DFT results

According to HSE06 hybrid DFT, InAl5B2N8 (#156) has a calculated band gap of 2.19 eV.
At the DFT (PBEsol) level, Cr3Hf2Ta3C8 (#10) ([001] axis strained uniaxially by +1.5%) shows a unit cell dimension a of 5.350 Å, a lattice parameter b of 3.108 Å, a unit cell dimension c of 10.16 Å, a density of 11.51 g/cm^3, a mean nearest-neighbor separation of 2.139 Å and a shortest center-to-vertex distance in the Ta coordination polyhedron of 2.194 Å.
At the N12 level, Fe3Co (Immm) (remark: doubtful: it includes the strain energy of another functional's geometry) shows a ΔEf of 0.00 eV atom⁻¹.
At the optB88-vdW level, Mo2VTe6 (#12) shows a net magnetization of 0.18 Bohr magnetons per atom.
At the MACE-MPA-0 (machine-learned potential) level, Rh5Pt3 (#119) (remark: without LO-TO splitting) shows a highest optical phonon frequency at Γ of 201 1/cm.
At the HSE06 hybrid DFT level, BaSbO3 (#12) ([001] axis strained uniaxially by +0.75%) (remark: doubtful) shows an electron effective mass of 0.28 mₑ.
At the HSE06 hybrid DFT level, RbIn2TiCl6 (#146) shows a largest on-site spin moment of 0.937 Bohr magnetons.
At the RPA@r²SCAN level, Hf4Mo (#12) shows a ΔE relative to R-3m of -2.60 meV atom⁻¹.
At the r²SCAN+D3(BJ) level, CH4N2O (P21212) (at 0.5 GPa) shows a hole eff. mass (directional harmonic avg.) of 3.809 mₑ.
According to PET-OMat-S (machine-learned potential), CrPt3As2 (#72) (remark: not the ground state) has a ΔEf of -0.07 eV atom⁻¹.
At the r2SCAN meta-GGA level, B6As5Sb (#6) (remark: doubtful) shows an electron effective mass of 0.29 mₑ.
According to r²SCAN+D3(BJ), Al6Se5S (#156) ((0001) in-plane biaxial strain of +1.5%) has an electron effective mass of 0.47 mₑ.
According to HSE06 hybrid DFT, Y4C3 (#220) (at 3 GPa) has a calculated min. direct gap of 1.039 eV.
At the r2SCAN meta-GGA level, Ba2Au2Zn (#12) ((001) in-plane biaxial strain of -0.8%) shows a longest Ba–neighbour distance in the first coordination sphere of 3.574 Å and a lattice strain Δd/d0 of the (001) planes of 1.100 %.
At the DFT-LDA level, LaCoO3 (#167) ((0001) in-plane biaxial strain of +1%) shows a calculated band gap of 0.00 eV. In experiments on unstrained LaCoO3 (R-3c), the band gap is 0.3 eV (at an unstated temperature, by optical conductivity).
According to PET-OMat-S (machine-learned potential), Rh4NiMn5 (#156) has a VRH shear modulus G of 127.4 GPa, a modulus of elasticity (Hill average) of 318.2 GPa, a C11 of 395.5 GPa, a C12 of 99.41 GPa, a C13 of 127.8 GPa and a C33 of 400.3 GPa.